Computed values

| Crystal | Space group | System | Method | Result | experiment |
|---|---|---|---|---|---|
| Ga2YB3N6 | P3m1 | - | DFT-PBE | hole effective mass mh* harmonically averaged over directions 0.602 m_e | - |
| KRbInLiCl6 | F-43m | - | PET-OMat-S (machine-learned potential) | longitudinal acoustic velocity (polycrystalline average) 3.582 km s⁻¹; isotropic aggregate VS 1.954 km s⁻¹; Debye temperature derived from elastic moduli 216.0 K | - |
| H4CoO2BrCl | Cm | (110)-layered antiferromagnetic order | LDA+U | volume 12.0 A^3/atom | - |
| Mn3FeSiO7 | P6_3 | - | DFT-r2SCAN | highest spin moment of any atom 4.360 Bohr magnetons | - |
| hexagonal Na3Sb | - | - | RPBE | volume 31.2 A^3/atom | volume = 29.48 Å³/atom (diffraction) |
| CaCd2PSb | P3m1 | - | PET-MAD-S 1.6 (machine-learned potential) | B0 50 GPa | - |
| Sr2CuSbO6 | Fm-3m | - | PBE+U | density of electronic states g(E) within roughly 0.2 eV on either side of the Fermi level 0.349 states/eV per atom; highest spin moment of any atom 0.000 Bohr magnetons | - |
| ZrSiC2 | P3m1 | - | DFT (LDA) | calculated minimum direct energy gap 0.922 eV | - |
| Bi2O5 | Cmmm | - | MACE-MPA-0 (machine-learned potential) | B0 77 GPa | - |
| In2GaAl3N6 | Cm | - | PET-OMat-S (machine-learned potential) | softest optical mode frequency at q = 0 (negative if unstable) 95.40 1/cm | - |
| rutile SnO2 | - | +2% [100] uniaxial strain | MACE-MPA-0 (machine-learned potential) | strain energy Es 1.910 meV per atom; stress along the uniaxial loading direction (positive for tension) 2.471 GPa | - |
| HfSi3O8 | P-4m2 | under 12 GPa pressure | PBE0@PBE | calculated minimum direct energy gap 6.773 eV | - |